Calculated properties

Crystal & Space group & System & measured & Theory & Remark & Result \\
\hline
FeCo$_{3}$Pd$_{3}$ intermetallic & Imm2 & (0 1 0) surface plane, 8.9 Å thick layer & - & DFT-PBEsol & - & calculated bandgap 0.00 eV \\
Sr2AlNbO6 & I4/m & neutral Al vacancy, 40-atom cell & - & DFT-r2SCAN & doubtful: the moment doesn't fit the electron count, so bands are partly filled on this k-mesh & calculated widest band gap in the vicinity of the Fermi level 3.161 eV; calculated electronic gap between occupied and empty levels 0.000 eV \\
WIrCo$_{2}$ intermetallic & - & (010) film, t$_{film}$ ≈ 9 Å, surface ∥ parent {10-10}_hex, Rh replacing the outermost Ir & - & DFT-HSE06 & doubtful & WF 4.86 eV \\
Fe$_{2}$P$_{2}$O$_{7}$ & C2/m & (0 1 0) surface plane, 4.0 Å thick layer & - & DFT-PBEsol & - & IP 4.85 eV \\
strontium magnesium hydride SrMgH$_{4}$ & Cmc2$_{1}$ & (0 1 0) surface plane, 6.6 Å thick layer & - & PBEsol+D3(BJ) & - & IP 5.22 eV \\
cubic perovskite BaMoO3 & Pm-3m & - & a = 4.04 Å (cubic perovskite) & DFT-PBEsol & - & length of lattice vector a 4.016 Å \\
Sn2Ge3Se4Te & Cm & - & - & DFT-HSE06 & - & calculated widest band gap in the vicinity of the Fermi level 0.270 eV; calculated electronic gap between occupied and empty levels 0.270 eV \\
C54 TiSi2 & Fddd & Rh substituting for Ti, 12.5% Rh & - & DFT-r2SCAN & - & D(E) averaged from about 0.4 eV below to about 0.4 eV above E$_{F}$ 0.372 states/eV per atom \\
lanthanum gallium selenide LaGaSe$_{2}$ & Pmc2$_{1}$ & - & - & PET-OMat-S (machine-learned potential) & - & Hill shear modulus 32.42 GPa; isotropic Young's modulus in the Voigt–Reuss–Hill (VRH) scheme 81.52 GPa; ν$_{VRH}$ 0.257; polycrystalline longitudinal elastic wave velocity v$_{l}$ 4.059 km/s; transverse sound velocity v$_{t}$ of the polycrystalline aggregate 2.320 km/s; Debye characteristic temperature from elastic data 261.6 K \\
Cu$_{3}$In$_{7}$ intermetallic & Im-3m & neutral missing copper atom (V$_{Cu}$), 40 atoms per supercell & - & DFT-PBEsol & - & D(E) averaged from about 0.4 eV below to about 0.4 eV above E$_{F}$ 0.391 states/eV per atom \\
lanthanum gallium silicide La$_{2}$GaSi$_{5}$ & Amm2 & - & - & HSE12s & - & D(E) averaged from about 0.4 eV below to about 0.4 eV above E$_{F}$ 0.343 states/eV per atom \\
Au2Ag7InSn2 & Amm2 & neutral Ag-on-Au antisite, 36-atom cell, from the pure elements & - & TPSS & doubtful: it includes the strain energy of another functional's geometry & formation enthalpy 0.13 eV \\
Mn2RuC6N6 & P-31m & - & - & PBEsol+DMFT & - & largest long-lived d-shell local moment in the paramagnetic state 4.769 μ_B; largest instantaneous d-shell moment m$_{inst}$ 4.793 μ_B \\
In$_{6}$N$_{2}$P$_{3}$Sb & Pm & phosphorus-site silicon (Si$_{P}$) (site 2 of 3), substituted fraction x = 1/6 & - & DFT-PBEsol & - & D(E) averaged from about 0.4 eV below to about 0.4 eV above E$_{F}$ 0.196 states/eV per atom \\
Ni$_{3}$CuAl$_{6}$ intermetallic & P3m1 & aluminum-site gallium (Ga$_{Al}$) (site 1 of 6), 4.17% Ga substitution & - & DFT-r2SCAN & - & length of lattice vector a 4.030 Å; unit-cell parameter c 9.775 Å; doped-site bond distance d$_{avg}$, averaged over the 6 nearest neighbours 2.443 Å; atomic volume change ΔΩ/Ω$_{0}$ 0.050 % \\
HfZrRuRh & F-43m & - & - & DFT-r2SCAN & doubtful & mean Fermi speed 4.077 10⁵ m/s \\
LiCN & Pnma & - & formation enthalpy -121 kJ/mol & PBEsol+D3 & doubtful: it includes the strain energy of another functional's geometry & enthalpy of formation -0.18 eV per atom \\
Si$_{8}$CGe$_{7}$ & Cm & neutral missing silicon atom (V$_{Si}$) (site 5 of 6), 32 atoms per supercell & - & DFT-PBEsol & - & D(E) averaged from about 0.4 eV below to about 0.4 eV above E$_{F}$ 0.169 states/eV per atom \\
In$_{3}$Ga$_{2}$As$_{2}$Sb$_{3}$ & C2 & arsenic-site selenium (Se$_{As}$) (next to 4 In), substituted fraction x = 1/6 & - & DFT-HSE06 & - & substitutional energy 0.16 eV \\
β-HgS & - & mercury-site lead (Pb$_{Hg}$), 3.7% Pb substitution & HgS (F-43m): optical gap 0.54 eV (film, absorption edge from transmission and reflection) & DFT-HSE06 & doubtful & calculated widest band gap in the vicinity of the Fermi level 0.422 eV; calculated electronic gap between occupied and empty levels 0.422 eV; total spin moment m$_{s}$ of the cell 0.000 μ_B \\
MgRh$_{2}$Zn$_{2}$ intermetallic & - & (100) film, ≈14-Å-thick layer with the outermost Zn substituted by Cd, indices in the ordered crystal's lattice basis & - & DFT-HSE06 & - & WF 4.01 eV \\
MgO & Fm-3m & Se substituting for Mg, 1 in 27 & - & r2SCAN+D3(BJ)-ATM & - & total spin moment m$_{s}$ of the cell 2 μ_B; largest single-site spin moment (m$_{max}$) 0.689 μ_B \\
indium gallium aluminum antimonide In$_{4}$GaAlSb$_{6}$ & C2 & indium-site silicon (Si$_{In}$) (site 2 of 4), substituted fraction x = 1/12 & - & DFT-HSE06 & - & D(E) averaged from about 0.4 eV below to about 0.4 eV above E$_{F}$ 0.354 states/eV per atom \\
CaPbTi2O6 & P4mm & - & - & DFT-r2SCAN & - & length of lattice vector a 3.846 Å \\
hafnium titanium nitride HfTi$_{3}$N$_{4}$ & I4/mmm & neutral missing titanium atom (V$_{Ti}$) (site 2 of 2), 32 atoms per supercell & - & MS-B86bl & - & D(E) averaged from about 0.4 eV below to about 0.4 eV above E$_{F}$ 0.363 states/eV per atom \\
Sr$_{2}$SnO$_{2}$S$_{2}$ & C2/m & (0 1 0) surface plane, 7.6 Å thick layer & - & r2SCAN+D3(BJ) & - & conduction band minimum below the vacuum level 2.39 eV \\
Y$_{3}$Ru$_{2}$In intermetallic & P4/mmm & (1 0 1) surface plane, 9.8 Å thick layer & - & DFT-PBEsol & - & specific surface energy 1.69 J/m² \\
SrPS$_{4}$ & P-1 & (0 1 0) surface plane, 12.7 Å thick layer & - & DFT-PBEsol & - & conduction band minimum below the vacuum level 4.22 eV \\
Y3Pt2Au3 & P31m & neutral Au interstitial, 24-atom cell, from the pure elements & - & rVV10 & doubtful: it includes the strain energy of another functional's geometry & formation enthalpy 0.52 eV \\
W$_{3}$Mo intermetallic & I4/mmm & (1 0 0) surface plane, 6.7 Å thick layer & - & DFT-HSE06 & doubtful & D(E) averaged from about 0.2 eV below to about 0.2 eV above E$_{F}$ 0.551 states/eV per atom \\
Be$_{4}$Si$_{4}$SbNAs$_{6}$ & P1 & - & - & DFT-r2SCAN & - & enthalpy of formation -0.21 eV per atom \\
orthorhombic LaGaO$_{3}$ & Pnma & oxygen-site carbon (C$_{O}$) (site 1 of 2), substituted fraction x = 1/24 & - & DFT-HSE06 & - & length of lattice vector a 5.544 Å; length of lattice vector b 7.803 Å; unit-cell parameter c 5.529 Å; doped-site bond distance d$_{avg}$, averaged over the 2 nearest neighbours 2.015 Å; atomic volume change ΔΩ/Ω$_{0}$ 1.411 % \\